Calculated properties

alpha-lithium nitride, under biaxial strain of +3% in the (10$\bar{1}$0) plane, other dimensions fixed by DFT (PBEsol) (remark: without LO-TO splitting) => highest zone-center phonon frequency 609 cm⁻¹
lutetium niobate (LuNbO$_{4}$) in P$\bar{4}$m2 by MACE-MPA-0 (machine-learned potential) (remark: without LO-TO splitting) => highest zone-center phonon frequency 629 cm⁻¹
TaRhCu2 in P4/mmm by r2SCAN meta-GGA => density of states within about 0.2 eV of the Fermi level 0.932 states/eV per atom, mean Fermi velocity 3.190 10⁵ m/s
AgInTeSe in I212121 by MACE-MPA-0 (machine-learned potential) => volume 32.0 Å³ per atom
Fe3Co2Ni7 in Pmmm, -1% biaxial strain in the (001) plane by DFT (PBE) => density of states within about 0.4 eV of the Fermi level 0.820 states/eV per atom, spin polarisation near the Fermi level -55.21 %, largest spin moment on one atom 2.789 μB, energy relative to the unstrained cell 1.796 meV/atom, mean in-plane stress, positive in tension -2.522 GPa
SnCdS$_{2}$ in R3m by r²SCAN+rVV10 => hole mass (harmonic mean over directions) 0.493 m_e
zirconium nitride (ZrN) in Fm$\bar{3}$m, under 9 GPa by PET-OMAD-S (machine-learned potential) => longitudinal speed of sound in a polycrystal 7.880 km/s, transverse speed of sound in a polycrystal 4.378 km/s, elastic Debye temperature 645.4 K [experimental value: ZrN (Fm-3m) at ambient pressure: Debye temperature = 515 K (calorimetric, heat capacity)]
Sn$_{2}$HfSe$_{6}$, 2D form by PBE+SOC => electron affinity 5.67 eV
ScCu2InO4 in C2/m, +1% biaxial strain in the (010) plane by PBE0 => calculated band gap 3.20 eV
RuTiLa$_{2}$O$_{6}$ in P4/mmm, under 6 GPa by r2SCAN meta-GGA => lattice constant a 3.939 Å, lattice constant c 7.714 Å, density 7.252 g/cm³, mean distance to the nearest neighbour 2.083 Å, shortest distance from Ti to its first shell of neighbours 1.874 Å, longest distance from Ti to its first shell of neighbours 1.970 Å
Ni2In-type SnMn$_{2}$ in P6$_{3}$/mmc by SevenNet-l3i5 (machine-learned potential) => volume 16.1 Å³ per atom [experimental value: volume = 15.23 Å³/atom (diffraction)]
Co$_{4}$GeSi$_{3}$ in P2$_{1}$, under uniaxial strain of +1.5% in the [001] direction, other dimensions fixed by DFT (PBEsol) (remark: doubtful) => density of states within about 0.4 eV of the Fermi level 0.385 states/eV per atom
Cd$_{2}$SSe in P3m1, lattice fixed to that of Hg$_{2}$SSe by DFT (PBE) => elastic constant C33 72.98 GPa, elastic constant C44 14.20 GPa, Poisson's ratio (Hill average) 0.325, longitudinal speed of sound in a polycrystal 3.619 km/s, transverse speed of sound in a polycrystal 1.842 km/s, elastic Debye temperature 200.2 K
BiSbSeTe$_{2}$ in C2/m by PET-OMAD-S+D3(BJ) (machine-learned potential) => shear modulus (Hill average) 21.29 GPa, Young's modulus (Hill average) 55.17 GPa, Poisson's ratio (Hill average) 0.296
CdZnS$_{2}$ in P4/mmm by r2SCAN meta-GGA => calculated band gap 0.00 eV
TiSi$_{2}$O$_{6}$ in C222 by r2SCAN meta-GGA => calculated band gap 4.62 eV
HfSSe in C2/m, under 1.5 GPa by HSE06 hybrid DFT (remark: doubtful: the step to a band edge, which was taken from another method's bands, may not hold here) => calculated smallest direct gap 0.874 eV
WPCl in P$\bar{6}$m2 by PBE+D3(BJ) => formation energy 0.01 eV per atom
CuSb$_{2}$GaTe$_{5}$ in P3m1 by PBE+D3(BJ) => density of states within about 0.2 eV of the Fermi level 0.297 states/eV per atom
CoRuSi$_{4}$ in P4/mmm, under 16 GPa by DFT (PBE) => volume 12.9 Å³ per atom
spinel manganese gallate, ε_[110] = +3%, uniaxial by DFT (PBEsol) => density 5.668 g/cm³, mean distance to the nearest neighbour 1.996 Å, shortest distance from Mn to its first shell of neighbours 2.019 Å, longest distance from Mn to its first shell of neighbours 2.029 Å, mean transverse strain -1.013 %
Pt3CoGeSi3 in Pm, -0.5% biaxial strain in the (001) plane by DFT (PBEsol) => calculated band gap 0.00 eV
WMoN2 in P63/mmc, +1.5% biaxial strain in the (0001) plane by vdW-DF-cx => density of states within about 0.2 eV of the Fermi level 0.368 states/eV per atom
WBaO$_{3}$ in Pm$\bar{3}$m by r2SCAN meta-GGA => density 9.228 g/cm³, mean distance to the nearest neighbour 2.193 Å, lattice constant a 4.050 Å, mean distance from the W site to its 6 nearest neighbours 2.025 Å
TiLa$_{2}$PbO$_{6}$ in R32, under 6 GPa by r2SCAN meta-GGA => volume 16.1 Å³ per atom
Ni$_{2}$ReSi in Fm$\bar{3}$m, lattice fixed to that of MnNi$_{2}$Si by optB86b-vdW (remark: doubtful) => largest spin moment on one atom 0.003 μB
CuCrAsCl in R3m by PET-OMat-S (machine-learned potential) => volume 19.2 Å³ per atom
V2W2CN3 in Pmm2 by r2SCAN meta-GGA (remark: doubtful: it includes the strain energy of another functional's geometry) => formation energy -0.61 eV per atom
GaInSc$_{2}$O$_{6}$ in R3 by revPBE (remark: doubtful) => hole mass (harmonic mean over directions) 1.492 m_e
rutile germanium dioxide in P4$_{2}$/mnm by PBE+SOC => mean electron effective mass 0.23 electron masses
Ti$_{3}$ZrSr$_{4}$O$_{12}$ in Pmmm, (010) in-plane biaxial strain of +1% by DFT (PBEsol) (remark: doubtful) => hole mass (harmonic mean over directions) 1.221 m_e
ordered AlTe0.25S0.25Se0.5, freestanding sheet by HSE06@PBE => calculated smallest direct gap 2.175 eV